Simulation summary

## BeAl2Te2Se2 [P1]
HSE06 results
computed E_gap: 2.73 eV

## Sr2Li2HfSe5 (strontium lithium hafnium selenide) [C2/m], (001) in-plane biaxial strain of -0.5%
LDA results
computed E_gap: 0.59 eV

## BiFeO6PbSr [F-43m], fixed SrPbFeNbO6 cell
r2SCAN results
computed E_gap: 0.00 eV

## GaAlO3 [R3c]
HSE06 results
computed E_gap: 5.89 eV
experiment: GaAlO3 (alloy, R-3c): band gap 6.45 eV (film, XPS energy-loss onset)

## LaYSb2B2N2 [P4mm]
rev-vdW-DF2 results
computed E_gap: 0.00 eV

## MgZn6S7 [R3m]
r²SCANh results
computed E_gap: 3.42 eV

## PdNiSn2 intermetallic [P4/mmm]
WC results
computed E_gap: 0.00 eV

## ZnLaRu2Ge2 (zinc lanthanum ruthenium germanide) [P4mm]
HSE06 results
computed E_gap: 0.00 eV

## dipotassium ditelluride (KTe) [Pbam], (001) in-plane biaxial strain of -1.6%
LDA (VWN) results
computed E_gap: 0.70 eV

## CsLiMgS2 (cesium lithium magnesium sulfide) [C2/m]
HSE06 results
computed E_gap: 4.23 eV

## hexagonal GaInO3 [P63/mmc]
WC results
computed E_gap: 1.27 eV
experiment: GaInO3 (β-Ga2O3 type, C2/m): band gap 3.3 eV (approximate)

## LaIr2P2 (lanthanum iridium phosphide) [I4/mmm], at 6 GPa
HSE06 results
computed E_gap: 0.00 eV

## O3-sodium ferrite
r2SCAN results
remark: not the ground state
computed E_gap: 0.88 eV

## zinc tin diphosphide (ZnSnP2) [P-4m2], at 2 GPa
DD-RSH-CAM results
computed E_gap: 1.32 eV
experiment: ZnSnP2 (I-42d) at ambient pressure: band gap 1.45 eV (298 K)

## Ag2Br2HgI2 [P1]
evGW@r²SCAN results
computed E_gap: 3.23 eV

## RbKNaTaSe4 [I-4]
evGW0@r²SCAN results
computed E_gap: 4.21 eV

## tetragonal YNbO4 [I41/a], +1.6% biaxial strain in the (001) plane
HSE06 results
computed E_gap: 5.41 eV
experiment: unstrained YNbO4 (C2/c): band gap 4.1 eV (powder, absorption edge and luminescence excitation)

## HfAuGa intermetallic [F-43m], biaxially strained by +3% in the (001) plane, cell otherwise fixed
HSE06 results
computed E_gap: 0.67 eV

## RbKTl2Br2Cl2 [P2/m]
r²SCAN+SOC results
computed E_gap: 3.52 eV

## Sc4Al3N7 (scandium aluminum nitride) [R-3m]
DD-PBE0+SOC results
computed E_gap: 0.99 eV

## ZnGaAlSeS2Te [P1]
HSE06 results
computed E_gap: 2.45 eV

## potassium bromide (KBr) [P42/mnm]
TASK results
computed E_gap: 7.62 eV
experiment: KBr (Fm-3m): band gap 7.3 eV (threshold of recombination-luminescence excitation)

## MoNi2 intermetallic [P6/mmm]
LDA results
computed E_gap: 0.00 eV

## Sn4SiS4Se6 [P3m1]
evGW0@r²SCAN results
computed E_gap: 0.97 eV

## La2Se3 [C2/c]
PBEsol results
computed E_gap: 1.67 eV
experiment: La2Se3 (I-43d): band gap 2.3 eV

## CaLa2Ir intermetallic [R3m], at 6 GPa
SOGGA results
computed E_gap: 0.00 eV

## Mo2RhAl intermetallic [Pmmm]
HSE06 results
computed E_gap: 0.00 eV

## AlBN2 [Pm], +1% uniaxial strain along [100]
RS-DDH results
computed E_gap: 3.32 eV

## Mg3NSb [Pm-3m], at 2 GPa
HLE17 results
computed E_gap: 1.31 eV
experiment: Mg3NSb (Pm-3m): smallest direct gap 1.3 eV (film, 295 K, optical absorption onset)

## MgSrRh4 intermetallic [F-43m]
HSE06 results
computed E_gap: 0.00 eV

## ClF5Ge2 [I4mm]
GW (G₀W₀@r²SCAN) results
computed E_gap: 5.51 eV

## Ge2NbO6Ti [R3]
r²SCAN+rVV10 results
computed E_gap: 0.00 eV